{"compound": "In8SnO8", "space_group": "Fm-3m", "method": "r2SCAN meta-GGA", "net magnetic moment μ [μB/atom]": 0.0}
{"compound": "Sr2LaO3", "space_group": "P-3m1", "method": "r2SCAN meta-GGA", "net magnetic moment μ [μB/atom]": 0.0}
{"compound": "rhombohedral BiFeO3", "measured": "size of the birefringence 0.34 (at 550 nm, optically negative, 297 K, retardation measured on an oblique cut); BiFeO3 (perovskite, R3c): refractive index 3.22 (at 600 nm, polycrystalline film with some voids, graded-index fit, spectroscopic ellipsometry)", "method": "HSE06, on the structure from r²SCAN+U, of the electrons alone, at long wavelengths", "HSE06 refractive index": 2.513, "birefringence Δn calculated with HSE06": 0.123}
{"compound": "SnP2O6", "space_group": "R-3", "system": "temperature: 300, grain: 20", "method": "Boltzmann equation in PET-MAD, on a structure that the potential relaxed and DFT didn't", "orientationally averaged lattice thermal conductivity κ_lat with grain-boundary scattering (d = 20 nm, T = 300 K, ML potential, BTE) [W/(m·K)]": 4.30}
{"compound": "MoRe3B4", "space_group": "P-6m2", "method": "r2SCAN meta-GGA", "R(58.4 nm) from TDDFT [%]": 48.3, "R(30.4 nm) from TDDFT [%]": 0.48, "TDDFT absorption depth at 58.4 nm [nm]": 5.0, "TDDFT absorption depth at 30.4 nm [nm]": 26.2}
{"compound": "Ca3YTe4", "space_group": "P4/mmm", "method": "r2SCAN meta-GGA", "net magnetic moment μ [μB/atom]": 0.0}
{"compound": "Ta2MoFe", "space_group": "Fm-3m", "method": "r2SCAN meta-GGA", "volumetric mass density [g/cm3]": 13.81, "decomposition energy (negative if stable) [meV per atom]": 56, "E_coh [eV per atom]": 6.64, "density of states at the Fermi level [per eV per atom]": 0.38}
{"compound": "In4SnS4", "space_group": "Pa-3", "method": "HSEsol", "E_form [eV per atom]": -0.6}